When NbMo5Pt2 (P-4m2) is calculated with rSCAN, the density of electronic states g(E) within roughly 0.2 eV on either side of the Fermi level is 1.098 states/eV per atom.
We ran DFT-LDA on MoW₅N₆ (P3m1, no. 156) and found that its mean atomic volume is 11 Å³ per atom.
We ran DFT (r2SCAN) on AuScGe (F-43m, no. 216) (with the lattice vectors of ScAuSn) and found that its mean distance to the closest neighbouring atom is 2.801 Å and its average Ge-site bond length (4 nearest neighbors) is 2.801 Å.
We ran optPBE-vdW on ZnNaRb₂F₆ (Fm-3m, no. 225) and found that its mean atomic volume is 16 Å³ per atom.
We ran DFT (PBEsol) on K₂RbBr₃ (P-3m1, no. 164) and found that its formation energy from the elements is -1.9 eV per atom.
When Mo₅Ta₃ (Fmmm, no. 69) (with the lattice vectors of W₃Mo₅) is calculated with DFT (r2SCAN), the mean distance to the closest neighbouring atom is 2.735 Å and the average Ta-site bond length (8 nearest neighbors) is 2.735 Å.
When V2S3 (R-3c) (at 2 GPa) is calculated with DFT (PBEsol) (remark: without LO-TO splitting), the ω_max(Γ) is 452 1/cm.
When Li₂CsAsBr₆ (R-3, no. 148) is calculated with DFT (PBEsol), the modulus of rigidity (Hill average) is 6.94 GPa, the Hill Young's modulus EH is 17.76 GPa, the elastic modulus C11 is 29.81 GPa, the elastic modulus C12 is 8.89 GPa and the elastic modulus C13 is 5.95 GPa.
We ran DFT (r2SCAN) on InAgAu₄ (C2/m, no. 12) (uniaxial strain ∥ [001]: +0.8%) and found that its mean atomic volume is 18 Å³ per atom.
We ran PET-OMat-S (machine-learned potential) on BeHg₃Se₂Te₂ (Pmm2, no. 25) (remark: without LO-TO splitting) and found that its ω_max(Γ) is 430 1/cm.
We ran DFT (r2SCAN) on CaHfO3 (R-3) (remark: without LO-TO splitting) and found that its ω_max(Γ) is 666 1/cm.
We ran SG4 on Ga2AlP2As (P-3m1) and found that its formation energy from the elements is -0.2 eV per atom.
We ran DFT (r2SCAN) on scheelite-type VScO₄ (+1.5% isotropic strain within the (001) plane) (remark: without LO-TO splitting) and found that its ω_max(Γ) is 824 1/cm. When unstrained VScO4 (I41/a) is measured, the highest zone-centre phonon is 826.1 cm⁻¹ (powder, Raman).
When D022 Ni₃V is calculated with hybrid DFT (HSE06) (remark: without LO-TO splitting), the ω_max(Γ) is 286 1/cm.
We ran DFT (PBEsol) on NbTl₃O₄ (Imm2, no. 44) and found that its lowest zone-center optical phonon frequency (negative if imaginary) is 20.42 1/cm, its relative permittivity εr (electronic contribution, averaged over directions) is 5.284 and its n∞ (orientational average) is 2.299.
We ran PET-OMAD-S (machine-learned potential) on PdCu2In (P4/mmm) and found that its bulk modulus B0 is 135 GPa.
When Sc2TeSe (P-6m2) (+4.5% uniaxial strain along [0001], other dimensions held) is calculated with rSCAN, the calculated energy band gap is 0.0 eV.
We ran r²SCAN+rVV10 on Sn2ScSbS5 (R3m) and found that its modulus of rigidity (Hill average) is 16.21 GPa, its Hill Young's modulus EH is 41.10 GPa, its elastic modulus C11 is 83.93 GPa, its elastic modulus C12 is 29.28 GPa and its elastic modulus C13 is 16.11 GPa.
We ran MACE-MPA-0 (machine-learned potential) on TlIn3Br4 (Cmmm) and found that its modulus of rigidity (Hill average) is 6.82 GPa, its Hill Young's modulus EH is 18.39 GPa, its polycrystalline Poisson's ratio ν (Hill average) is 0.348, its polycrystalline longitudinal elastic wave velocity vl is 2.499 km s⁻¹, its aggregate shear-wave velocity VS is 1.208 km s⁻¹ and its Debye characteristic temperature from elastic data is 119.7 K.
We ran DFT (r2SCAN) on ordered ZrAgAl₀.₂₅Ga₀.₇₅ (Imm2, no. 44) and found that its formation energy from the elements is -0.4 eV per atom.
When Ni₂S (Cmcm, no. 63) is calculated with rVV10, the density of electronic states g(E) within roughly 0.2 eV on either side of the Fermi level is 1.065 states/eV per atom.
When In₃CuAgLa (P-6m2, no. 187) is calculated with hybrid DFT (HSE06), the density of electronic states g(E) within roughly 0.2 eV on either side of the Fermi level is 0.291 states/eV per atom.
When GaV₅ (Cmmm, no. 65) is calculated with DFT (PBEsol), the Debye characteristic temperature from elastic data is 423.7 K.
When MgSrS₂O₈ (R-3, no. 148) (+3% isotropic strain within the (0001) plane) is calculated with DFT (r2SCAN), the E_strained − E_unstrained is 8.299 meV atom⁻¹ and the mean in-plane stress σ∥ (positive = tensile) is 3.618 GPa.
When Mg3Se2Te (I-4m2) is calculated with HSE06@PBE, the calculated energy band gap is 2.8 eV.
We ran DFT (PBEsol) on MnAlSn (I4mm) (remark: doubtful: the gap is so narrow that the bands may be inverted) and found that its electron effective mass is 0.93 m₀.
When NbBiPb₂O₆ (C2/m, no. 12) is calculated with r²SCAN+rVV10, the electron effective mass is 0.46 m₀.
We ran mBEEF on TiZr₂Te₆ (R-3, no. 148) and found that its calculated energy band gap is 0.0 eV.
We ran DFT (PBEsol) on ZnNb (P4/mmm, no. 123) and found that its calculated energy band gap is 0.0 eV.
We ran HSE06+D3(BJ) on Pt₂HfS₂Se₄ (C2/m, no. 12) and found that its electron effective mass is 0.62 m₀.
When NiMn (Cmmm, no. 65) is calculated with MEAM (force field), the mean atomic volume is 12 Å³ per atom. Experiment gives NiMn (P4/mmm) a volume of 11.89 Å³/atom (diffraction).
We ran r²SCAN+D4 on CaMg2Al6C6 (P-31m) and found that its formation energy from the elements is -0.3 eV per atom.